First-principles data

With HSE06+D3, we obtain for cubic Ba2YbTaO6 (space group Fm-3m) a lattice constant a of 8.325 Å. When Ba2YbTaO6 (Fm-3m) is measured, a = 8.39 Å (diffraction). Calculations on tetragonal Ba3InS4Cl (space group I4/mcm) (geometry from r2SCAN plus rVV10 nonlocal correlation) with DD-r2SCANH with spin-orbit coupling yield a theoretical band gap of 4.59 eV. Calculations on KAsSe2 (space group Cc) with r2SCANh yield a volume of 32.0 Å³ per atom. Experimentally, KAsSe2 (P1) has a volume of 30.79 Å³/atom (diffraction). Calculations on orthorhombic SrB4O7 (space group Pmn21) with r2SCAN0 yield a volume of 8.2 Å³ per atom. In experiments on SrB4O7 (Pmn21), the volume is 8.42 Å³/atom (diffraction). Calculations on Ta4AlC3 MAX phase with r2SCAN yield a volume of 12.8 Å³ per atom. As measured, it has a volume of 12.64 Å³/atom (293 K, diffraction). With HSE06, we obtain for wolframite-type MnMoO4 (space group P2/c) (geometry optimized at the r²SCAN+U level) (remark: on the structure from r²SCAN+U) an electronic permittivity of 5.53. With r2SCAN with its own U and V, we obtain for double perovskite Cs2NaFeCl6 (space group Fm-3m) (on the r2SCAN+U+rVV10 structure) a spin moment of Fe of 4.13 μB. Experimentally, it has an ordered moment of 3.4 μB (for Fe, 1.5 K, neutron powder diffraction). With LDA, we obtain for zinc-blende CdTe (space group F-43m) an isotropic shear modulus of 15.3 GPa, an isotropic Young's modulus of 41.4 GPa, an isotropic Poisson's ratio of 0.350, an elastic constant C11 of 58.3 GPa, an elastic constant C12 of 39.9 GPa and an elastic constant C13 of 39.9 GPa. Measurements on CdTe (F-43m) find a shear modulus of 14.2 GPa, a Young's modulus of 38 GPa (polycrystal, 298 K), a Poisson's ratio of 0.41 (zincblende), a C11 of 53.3 GPa (single crystal, 293 K, ultrasonic) and a C12 of 37.4 GPa (293 K). Calculations on tetragonal EuVO4 (space group I41/amd) with B3LYP yield a spin moment of Eu of 5.90 μB. With r2SCAN+D3, we obtain for 1T-ZrSe2 a highest phonon at Γ with LO-TO splitting of 265 cm⁻¹. With HSE06+D3, we obtain for cubic FeGe a formation energy of 0.05 eV per atom. Calculations on rock-salt RbH (space group Fm-3m) with rVV10 yield a lattice constant a of 5.929 Å. In the lab, RbH (Fm-3m) shows a = 6.037 Å (rock salt, X-ray diffraction). With RPBE, we obtain for B2 ZrRu (space group Pm-3m) a net magnetic moment of 0.00 μB per atom. Calculations on alpha-Bi2O2(SeO3) with PBE (remark: of the electrons alone, at long wavelengths) yield a refractive index of 2.23 and a birefringence of 0.165. With PBEsol, we obtain for cubic SiP2 a lattice constant a of 5.691 Å. Experimentally, it has a = 5.707 Å (298 K, diffraction). Calculations on K2Hg3Sn2S8 (space group Aea2) with r2SCAN+rVV10 yield a cohesive energy of 3.03 eV per atom.